DFT results

Q: What does r2SCAN give for Zn₂₀W₆ON₂₄Te in P3?
A: The bulk modulus is 152 GPa.

Q: What does r²SCAN+rVV10 give for Ba2NbAs3 in Pnma?
A: The net magnetic moment is 0.00 μB per atom.

Q: What does r²SCAN+rVV10 give for alpha-MnAs in P63/mmc?
A: The net magnetic moment is 1.81 μB per atom.
When it is measured, the saturation moment per atom is 1.7 μB (hexagonal NiAs-type, single crystal, 0 K, magnetization).

Task: estimate the r2SCAN result for Sc2Ta3C5 in C2/m.
Answer: bulk modulus 266 GPa